DFT results

compound; space group; experiment; functional; average volume per atom [Å³ per atom]
bismuth vanadium tetraoxide; Cmcm, #63; BiVO4 (Pbcn): volume 13.51 Å³/atom (diffraction); GGA-PBE; 13
Mg2NiO3; P3_112, #151; -; r²SCAN+U; 9
La3Ni2B2N3; I4/mmm, #139; volume 14.30 Å³/atom (diffraction); r²SCAN; 14
Na3Li; Pm-3n, #223; -; r²SCAN; 34
NiIr5Si4; P3m1, #156; -; r²SCAN; 14
Mn4Ta2O9; Cc; -; r²SCAN; 12
Rh2MnSi; R-3m, #166; -; r²SCAN; 13
YPt2Al2; P4/nmm, #129; -; r²SCAN; 18
rock-salt SiC; Fm-3m; SiC (R3m): volume 10.36 Å³/atom (diffraction); r²SCAN; 8
Ta(BO3)(TeO3); P3, #143; -; GGA-PBE; 14
RbCrF3; P3_121, #152; -; r²SCAN+U; 15
B2AsP; P-4m2, #115; -; r²SCAN; 13
CaIr2As2; I4/mmm; -; r²SCAN; 19
Cs2NiO3; Cmcm, #63; -; r²SCAN+U; 22
LaAgTiO4; P4/nmm, #129; volume 13.31 Å³/atom (diffraction); r²SCAN; 13
CaAuSn; Pnma, #62; -; r²SCAN; 24
ZnBeS2; I-42d; -; r²SCAN; 17
NaGd3F10; R3m, #160; -; GGA-PBE; 14
cubic tricesium antimonide; -; -; r²SCAN+rVV10; 47
chromium(III) vanadate; P2/c, #13; CrVO4 (Cmcm): volume 11.38 Å³/atom (diffraction); r²SCAN+U; 10
lanthanum nickel manganese oxide; P2_1/c, #14; -; r²SCAN+U; 12
Cs4MoO4(O2); C2, #5; -; r²SCAN+rVV10; 25
Li4Ge; P2_13, #198; -; r²SCAN; 16
Tl2Cu2SnS4; C222, #21; Tl2Cu2SnS4 (Ibam): volume 22.58 Å³/atom (175 K, diffraction); HSEsol; 22
Li3AlTeO6; C2, #5; -; r²SCAN; 10
Li3Zn4Fe3O10; Pm, #6; -; r²SCAN+U; 11
Cs2Ag2HfTe4; C222, #21; -; r²SCAN+rVV10; 36
NaLi2Tl3F12; P3, #143; -; r²SCAN; 11
rhodium orthovanadate; Cmcm, #63; -; r²SCAN; 10
ferruccite (NaBF4); Cmcm; volume 12.11 Å³/atom (diffraction); HSE; 12
Cs2ThI3Cl3; R3m, #160; -; r²SCAN; 44
K2LiCrI6; P-3m1; -; r²SCAN+rVV10; 37